DFT results

Q: What does DFT (r2SCAN) give for a neutral Sn antisite on the Ge site (Sn_{Ge}) in ordered Sn0.25Ge0.5Si0.25O2 [C2/m, No. 12] (36-atom cell, from the pure elements)?
A: The defect formation enthalpy ΔHf is 0.3 eV.

Task: estimate the DFT-PBEsol result for Ga3P2As (010) [Imm2, No. 44] (5.8 Å film).
Answer: mean distance to the closest neighbouring atom 2.360 Å, slab thickness d between the centres of the outermost atoms 4.317 Å and minimum distance between any two atoms 2.330 Å

Task: estimate the SevenNet-0 (machine-learned potential) result for ordered AlP0.5As0.5 (11-20) [R3m, No. 160] (9.9 Å film).
Answer: surface formation energy 0.7 J/m2

Task: estimate the PBE+D3 result for ordered Ga0.4Al0.6P0.4As0.6 [Imm2, No. 44].
Answer: mh* (harmonic average over directions) 0.233 mₑ

Q: What does PBE+D3(BJ) give for a neutral Pt-on-Se antisite (site 2 of 2) in Pt3S2Se4 [P-3m1] (36-atom cell)?
A: The average nearest-neighbor outward relaxation at the defect site is -0.040 Å and the largest displacement of a host atom is 0.146 Å.

Q: What does PBE0 give for Pb replacing Lu (Pb_{Lu}) in A-type Lu2O3 (under -1.5% of biaxial strain in the (0001) plane, 1 in 12) (remark: doubtful)?
A: The total spin moment ms of the cell is 1 Bohr magnetons.

As measured, ZrCo3B2 (P6/mmm) has a = 4.863, c = 3.043 Å (diffraction).
Task: estimate the DFT-PBE result for ZrCo3B2 [P6/mmm, No. 191].
Answer: unit-cell parameter a 4.855 Å, unit-cell edge length c 3.037 Å, ρ_calc 7.758 g/cm3, mean distance to the closest neighbouring atom 2.189 Å and average distance d_avg from Zr to the 20 nearest atoms 2.863 Å

Q: What does DFT-PBEsol give for ordered In0.5Ga0.5Sb (11-20) [P3m1, No. 156] (4.4 Å film)?
A: The surface formation energy is 0.4 J/m2.

Task: estimate the DFT-PBE result for LaSiGeTaO8 [I-4m2].
Answer: formation energy referenced to the I-4m2 phases of LaSi2TaO8 and LaGe2TaO8 13.85 meV per atom, Hill shear modulus 40.37 GPa, E_VRH 111.6 GPa, C11 270.0 GPa, C12 51.06 GPa and C13 102.1 GPa

Task: estimate the DFT-PBEsol result for a (010)-oriented surface of sinoite (Si2N2O) (5.5 Å film) (remark: doubtful: it includes the strain energy of another functional's geometry).
Answer: surface formation energy 2.2 J/m2

Q: What does PBE+rVV10L give for a sheet of 3R-WS2 [R3m] (2 layers) (remark: doubtful)?
A: The EA is 3.9 eV.

Task: estimate the DFT-PBE result for ordered Sn0.75Ge0.25O2 [Immm, No. 71].
Answer: computed largest energy gap near the Fermi level 1.009 eV and computed E_gap (HOMO-LUMO) 1.009 eV

Task: estimate the DFT (r2SCAN) result for Al2InGa3Sb6 (010) [Cm, No. 8] (19.7 Å film).
Answer: EA 4.0 eV

Q: What does DFT (LDA) give for TiW [Cmmm]?
A: The D(E) averaged from about 0.2 eV below to about 0.2 eV above EF is 1.301 states/eV per atom and the avg. Fermi velocity vF is 4.324 10⁵ m/s.

Task: estimate the r2SCAN+rVV10 result for a free-standing 2D crystal of MgPbO2 [P4mm, No. 99] (2 layers).
Answer: computed Eg^dir 2.590 eV

Experimentally, Bi2Te3 (R-3m) has an electron affinity of 5.2 eV.
Q: What does PBEsol+D3(BJ) give for a free-standing 2D crystal of tellurobismuthite (Bi2Te3) (1 layer)?
A: The EA is 4.5 eV.

Q: What does DFT-PBE give for Ga replacing Al (Ga_{Al}) in VAl [P4/mmm, No. 123] (12.5% Ga)?
A: The unit-cell parameter a is 2.671 Å, the unit-cell edge length c is 4.017 Å, the average bond length at the dopant site (12 nearest neighbors) is 2.736 Å and the change in average atomic volume is -0.198 %.

Task: estimate the PBE+D3 result for 2H-SiC (10-10) [P63mc, No. 186] (13.4 Å film, hydrogen-capped) (remark: doubtful: it includes the strain energy of another functional's geometry).
Answer: surface energy referenced to the bulk and molecular H2 0.109 J/m2

Q: What does PBE+D3(BJ) give for NaLiSiH6 (110) [F-43m, No. 216] (10.0 Å film)?
A: The ionization energy is 4.8 eV.

Task: estimate the PET-OMat-S (machine-learned potential) result for a neutral Se antisite on the Au site (Se_{Au}) in SrAu2Se4 [I41/a, No. 88] (28-atom cell, from the pure elements).
Answer: defect formation enthalpy ΔHf 0.9 eV

Task: estimate the PET-OMat-S (machine-learned potential) result for WGeSi (110) [I4mm, No. 107] (4.6 Å film).
Answer: surface formation energy 1.7 J/m2

Task: estimate the PBE+U result for MgCoO2 (100) [Pmn21, No. 31] (4.9 Å film) (remark: not the ground state).
Answer: magnetic moment per atom 0.8 Bohr magnetons per atom

Task: estimate the DFT-PBE result for a neutral S vacancy (V_{S}) (next to 4 Al) in AgAl5S8 [F-43m, No. 216] (28-atom cell).
Answer: average nearest-neighbor outward relaxation at the defect site 0.032 Å and largest displacement of a host atom 0.475 Å

Task: estimate the SevenNet-0 (machine-learned potential) result for ordered In1.5Al0.5O3 [Cm, No. 8] (remark: doubtful: it relaxed to a cell whose proportions differ from the given one's by over 8%).
Answer: cell volume per atom 13 Å³ per atom